First-principles data

YNaSe$_2$ (#166)
functional: PBEsol
bulk elastic modulus: 41 GPa

LaIn (Pm-3m), on the lattice of YIn
functional: PBEsol
bulk elastic modulus: 95 GPa

PtIrW$_2$ (#25)
functional: PBEsol
bulk elastic modulus: 347 GPa

Mo3ZrN4 (P-6m2)
functional: PBEsol
bulk elastic modulus: 333 GPa

zinc-blende AlAs (F-43m), -0.5% uniaxial strain along [001]
functional: PBEsol
bulk elastic modulus: 73 GPa
measured: unstrained AlAs (zincblende, F-43m): bulk modulus = 77 GPa

KYS2 (R-3m), +0.75% biaxial strain in the (0001) plane
functional: PBEsol
bulk elastic modulus: 45 GPa

SrMg (#221)
functional: PET-OMAD-S (machine-learned potential)
bulk elastic modulus: 20 GPa

GaP
functional: PBEsol
bulk elastic modulus: 85 GPa
measured: bulk modulus = 87.4 GPa (zincblende, EXAFS)

TiTa$_3$C$_4$ (#221)
functional: PET-OMAD-S (machine-learned potential)
bulk elastic modulus: 290 GPa

NaSbTe$_2$ (#166)
functional: PET-OMAD-S (machine-learned potential)
bulk elastic modulus: 30 GPa

wurtzite AlN (P63mc), at 8 GPa
functional: PBEsol
bulk elastic modulus: 232 GPa
measured: AlN (P63mc) at ambient pressure: bulk modulus = 211 GPa

AlCoRhTa (#99)
functional: MACE-MPA-0 (machine-learned potential)
bulk elastic modulus: 219 GPa

ordered RuGe$_{0.5}$Si$_{0.5}$ (#123)
functional: PBE
bulk elastic modulus: 227 GPa

AlB2-type TaB$_2$ (#191)
functional: PET-OMAD-S (machine-learned potential)
bulk elastic modulus: 268 GPa
measured: bulk modulus = 336.3 GPa (AlB2-type hexagonal, powder, equation of state from high-pressure X-ray diffraction)

NbZr$_2$HfN$_4$ (#187)
functional: PET-MAD-S 1.6 (machine-learned potential)
bulk elastic modulus: 238 GPa

ZrSiC$_2$ (#160)
functional: SevenNet-l3i5 (machine-learned potential)
remark: doubtful: the cell is unstable against strain in DFT
bulk elastic modulus: 151 GPa